DFT results

PET-OMat-S (machine-learned potential) run on intermetallic CaAu₂Cd (Fm3̄m) finished: shear modulus (Hill average) = 15.99 GPa, Young's modulus (Hill average) = 44.15 GPa, elastic constant C11 = 73.73 GPa, elastic constant C12 = 55.59 GPa, elastic constant C44 = 23.37 GPa, Poisson's ratio (Hill average) = 0.381
PET-OMAD-S (machine-learned potential) run on cubic perovskite BaSnO₃ finished: shear modulus (Hill average) = 94.56 GPa, Young's modulus (Hill average) = 233.2 GPa, elastic constant C11 = 275.6 GPa, elastic constant C12 = 80.78 GPa, elastic constant C44 = 92.69 GPa, Poisson's ratio (Hill average) = 0.233; vs experiment: shear modulus 99.9 GPa (polycrystal, 95% dense, ultrasonic pulse-echo), Young's modulus 244 GPa (powder, ultrasonic pulse-echo), Poisson's ratio 0.22 (cubic, ceramic, 298 K, about 95% dense, derived from measured E and G)
SevenNet-l3i5 (machine-learned potential) run on CaCdZnO₃ (calcium cadmium zinc oxide) (P3m1) finished: shear modulus (Hill average) = 22.01 GPa, Young's modulus (Hill average) = 61.20 GPa, elastic constant C11 = 121.6 GPa, elastic constant C12 = 76.23 GPa, elastic constant C13 = 76.67 GPa, elastic constant C33 = 133.6 GPa
RPBE+D3 run on Ge1 S1 Se1 (P3m1) finished: shear modulus (Hill average) = 21.94 GPa, Young's modulus (Hill average) = 54.44 GPa, elastic constant C11 = 127.0 GPa, elastic constant C12 = 37.22 GPa, elastic constant C13 = 10.21 GPa, elastic constant C33 = 29.86 GPa
DFT-PBEsol run on ordered Sn₀.₇₅Si₀.₂₅ (P4̄m2) finished: shear modulus (Hill average) = 26.84 GPa, Young's modulus (Hill average) = 68.27 GPa, elastic constant C11 = 88.37 GPa, elastic constant C12 = 24.45 GPa, elastic constant C13 = 36.48 GPa, elastic constant C33 = 77.24 GPa
DFT-PBE run on SnSi₅ (tin silicide) (P3m1) finished: shear modulus (Hill average) = 48.17 GPa, Young's modulus (Hill average) = 118.7 GPa, elastic constant C11 = 140.6 GPa, elastic constant C12 = 43.06 GPa, elastic constant C13 = 34.07 GPa, elastic constant C33 = 161.7 GPa
DFT (LDA) run on monoclinic InSe finished: shear modulus (Hill average) = 21.19 GPa, Young's modulus (Hill average) = 54.95 GPa
PET-OMat-S (machine-learned potential) run on intermetallic TaW (Cmmm), using the HfW cell parameters finished: shear modulus (Hill average) = 54.76 GPa, Young's modulus (Hill average) = 149.6 GPa, Poisson's ratio (Hill average) = 0.366, longitudinal speed of sound in a polycrystal = 3.964 km/s, transverse speed of sound in a polycrystal = 1.825 km/s, elastic Debye temperature = 231.8 K
MACE-MPA-0 (machine-learned potential) run on CuCo₂Te₄ (copper cobalt telluride) (Fd3̄m) finished: shear modulus (Hill average) = 30.41 GPa, Young's modulus (Hill average) = 79.86 GPa, elastic constant C11 = 111.8 GPa, elastic constant C12 = 51.00 GPa, elastic constant C44 = 30.40 GPa, Poisson's ratio (Hill average) = 0.313
MACE-MPA-0 (machine-learned potential) run on In2GeSiO7 (Cm) finished: shear modulus (Hill average) = 51.87 GPa, Young's modulus (Hill average) = 137.2 GPa, Poisson's ratio (Hill average) = 0.323, longitudinal speed of sound in a polycrystal = 6.202 km/s, transverse speed of sound in a polycrystal = 3.171 km/s, elastic Debye temperature = 450.5 K
DFT-PBEsol run on ordered In₀.₅Ga₀.₅As (P3m1) (remark: doubtful) finished: shear modulus (Hill average) = 29.68 GPa, Young's modulus (Hill average) = 76.50 GPa, elastic constant C11 = 99.52 GPa, elastic constant C12 = 46.09 GPa, elastic constant C13 = 30.76 GPa, elastic constant C33 = 129.4 GPa
SevenNet-0 (machine-learned potential) run on I1 Mg1 P1 Zn1 (P3m1) finished: shear modulus (Hill average) = 8.23 GPa, Young's modulus (Hill average) = 22.65 GPa, elastic constant C11 = 52.78 GPa, elastic constant C12 = 32.33 GPa, elastic constant C13 = 15.85 GPa, elastic constant C33 = 44.45 GPa
MACE-MPA-0 (machine-learned potential) run on Cr2 Fe1 S2 Se2 (C2/m) finished: shear modulus (Hill average) = 33.21 GPa, Young's modulus (Hill average) = 81.18 GPa
PET-OMAD-S (machine-learned potential) run on ScTi₃N₄ (scandium titanium nitride) (Pm3̄m), using the ScIn₃N₄ cell parameters finished: shear modulus (Hill average) = 88.71 GPa, Young's modulus (Hill average) = 203.2 GPa, elastic constant C11 = 158.9 GPa, elastic constant C12 = 63.90 GPa, elastic constant C44 = 134.6 GPa, Poisson's ratio (Hill average) = 0.145
DFT-PBE run on ordered Ga₁.₅Al₀.₅PBi (Amm2) (remark: doubtful) finished: shear modulus (Hill average) = 27.35 GPa, Young's modulus (Hill average) = 69.60 GPa, Poisson's ratio (Hill average) = 0.273, longitudinal speed of sound in a polycrystal = 3.951 km/s, transverse speed of sound in a polycrystal = 2.210 km/s, elastic Debye temperature = 245.5 K
PET-OMAD-S (machine-learned potential) run on PbSn₄S₅ (lead tin sulfide) (I4/mmm) finished: shear modulus (Hill average) = 25.15 GPa, Young's modulus (Hill average) = 66.15 GPa, elastic constant C11 = 93.69 GPa, elastic constant C12 = 69.86 GPa, elastic constant C13 = 15.61 GPa, elastic constant C33 = 147.0 GPa